Simulation summary

Formula; Space group; Case; Method; Calculated direct gap E_g,dir [eV]; experiment
CdI2-type HfSe₂; -; +4.5% shear strain between [11-20] and [0001]; HSE06; 2.101; unstrained HfSe2 (1T, P-3m1): smallest direct gap 2.02 eV (reflectivity)
WMoS4; P-3m1; -; LDA (VWN); 1.490; WMoS4 (alloy, P63/mmc): smallest direct gap 1.92 eV (80 K, reflectance)
ZB GaAs; -; -; GW (G0W0@PBE); 0.963; band gap 1.42 eV (zincblende, 300 K, spectroscopic ellipsometry)
monoclinic Pb₆SeTe₅; C2/m, No. 12; -1.2% biaxial strain in the (100) plane; PBEsol; 0.652; -
ideal β-cristobalite GeO₂; -; -; PBE+SOC; 2.537; GeO2 (rutile, P42/mnm): band gap 4.6 eV
trigonal YScInN₃; P3m1, No. 156; -1% uniaxial strain along [0001]; GW (G0W0@PBE); 2.916; -
monoclinic SnZnO₂; Pm, No. 6; -; HSE06+D3(BJ); 1.279; -
monoclinic Pb₄SSe₃; Pm, No. 6; at 6 GPa; LDA; 0.418; -
hexagonal InGaO₃; -; -1.5% biaxial strain in the (11-20) plane; GLLB-SC; 4.183; unstrained InGaO3 (β-Ga2O3 type, C2/m): band gap 3.3 eV (approximate)
monoclinic Hg₁₁Ga₄P₄Cl₁₆; C2/m, No. 12; -2% uniaxial strain along [001]; LDA; 2.365; -
tetragonal Mg₄SSeTe₂; P-42m, No. 111; -0.5% biaxial strain in the (001) plane; HSE06@PBE; 2.624; -
orthorhombic BeBrCl; Ima2, No. 46; -1% uniaxial strain along [001]; GLLB-SC; 9.407; -